{"compound": "K(O2)F2", "space_group": "C2/m", "method": "r2SCAN+rVV10", "atomic volume [Å³/atom]": 16.0}
{"compound": "RuZn4", "space_group": "I4/m", "method": "DFT-r2SCAN", "atomic volume [Å³/atom]": 13.6}
{"compound": "PbIn2SnCl6", "space_group": "R3", "method": "r2SCAN+rVV10", "atomic volume [Å³/atom]": 29.1}
{"compound": "ScZnAl", "space_group": "P-6m2", "method": "DFT-r2SCAN", "atomic volume [Å³/atom]": 17.7}
{"compound": "Na2TiVO5", "space_group": "Cmc21", "method": "r2SCAN+U", "atomic volume [Å³/atom]": 11.8}
{"compound": "DyAgGe", "space_group": "P-62m", "method": "DFT-r2SCAN", "atomic volume [Å³/atom]": 20.5, "experimental value": "volume 20.39 Å³/atom (diffraction)"}
{"compound": "HfPtCu", "space_group": "I4mm", "method": "DFT-r2SCAN", "atomic volume [Å³/atom]": 16.1}
{"compound": "Ti2CoRhAs2", "space_group": "Pm", "method": "DFT-r2SCAN", "atomic volume [Å³/atom]": 15.6}